{"formula": "orthorhombic NdP3O9", "sg": "C2221", "xc": "HSE06", "remark": "4f levels left out", "theoretical minimum direct energy gap [eV]": 7.50, "bandgap calculated with spin–orbit coupling (SOC) [eV]": 7.49}
{"formula": "orthorhombic CaTaO2N", "sg": "Pmc21", "lab value": "CaTaO2N (Pnma): optical gap = 2.4 eV (powder, diffuse reflectance onset); CaTaO2N (orthorhombic perovskite, Pnma): band gap = 2.4 eV (powder, diffuse reflectance)", "xc": "HSE06", "theoretical minimum direct energy gap [eV]": 2.82, "bandgap calculated with spin–orbit coupling (SOC) [eV]": 2.71, "density [g cm⁻³]": 7.23, "signed distance to the hull of all other phases (positive above) [meV/atom]": 13}
{"formula": "monoclinic Bi2MgSnO6", "sg": "P21/c", "xc": "HSE06", "theoretical minimum direct energy gap [eV]": 4.17, "bandgap calculated with spin–orbit coupling (SOC) [eV]": 3.50}
{"formula": "orthorhombic Mg(OH)F", "sg": "Pnma", "xc": "HSE06", "theoretical minimum direct energy gap [eV]": 6.99}
{"formula": "orthorhombic Zn(OH)2", "sg": "P212121", "xc": "HSE06", "theoretical minimum direct energy gap [eV]": 4.93}
{"formula": "monoclinic Ba2W2N5", "sg": "C2/m", "xc": "HSE06", "theoretical minimum direct energy gap [eV]": 0.90, "density [g cm⁻³]": 7.83, "signed distance to the hull of all other phases (positive above) [meV/atom]": -7}
{"formula": "monoclinic Ba2Ir3O8", "sg": "C2/m", "xc": "HSE06", "theoretical minimum direct energy gap [eV]": 1.39}
{"formula": "trigonal Nb3SBr4Cl3", "sg": "P3m1", "xc": "HSE06", "theoretical minimum direct energy gap [eV]": 1.71}
{"formula": "SmBiTe3", "sg": "R3m", "xc": "HSE06", "remark": "4f levels left out", "theoretical minimum direct energy gap [eV]": 1.45}
{"formula": "monoclinic HgSH", "sg": "P21/c", "xc": "HSE06", "theoretical minimum direct energy gap [eV]": 2.69}
{"formula": "pseudowollastonite-type SrGeO3", "sg": "C2/c", "lab value": "SrGeO3 (cubic perovskite, Pm-3m): smallest direct gap = 3.5 eV; SrGeO3 (triclinic, P-1): density = 4.47 g/cm³ (direct density measurement)", "xc": "r²SCANh", "theoretical minimum direct energy gap [eV]": 5.12, "density [g cm⁻³]": 4.35, "signed distance to the hull of all other phases (positive above) [meV/atom]": -36}
{"formula": "orthorhombic Cu2CdGeSe2S2", "sg": "Pmn21", "xc": "HSE06", "theoretical minimum direct energy gap [eV]": 1.42}
{"formula": "β-NaFeO2-type ZnGeN2", "lab value": "band gap = 3.4 eV (photoluminescence), band gap = 3.2 eV", "xc": "HSE06", "theoretical minimum direct energy gap [eV]": 3.25, "bandgap calculated with spin–orbit coupling (SOC) [eV]": 3.25}
{"formula": "AlSe", "sg": "R3m", "xc": "HSE06+D3", "theoretical minimum direct energy gap [eV]": 3.06, "density [g cm⁻³]": 3.68, "signed distance to the hull of all other phases (positive above) [meV/atom]": 40}
{"formula": "monoclinic MgIn2H2F6", "sg": "C2/m", "case": "spin polarisation off", "xc": "r²SCAN+rVV10", "theoretical minimum direct energy gap [eV]": 4.36}
{"formula": "tetragonal BaZnAsF", "sg": "P4/nmm", "xc": "HSE06", "theoretical minimum direct energy gap [eV]": 1.01}